Computed values

| compound | space group | case | experimental value | method | average volume per atom [Å³/atom] |
|---|---|---|---|---|---|
| B1 lead telluride | - | - | volume = 33.61 Å³/atom (298 K, diffraction) | r2SCAN+rVV10 | 34.2 |
| ScBi₂FeO₆ | R3 | +2% (0001) biaxial strain | - | SevenNet-l3i5 (machine-learned potential) | 13.8 |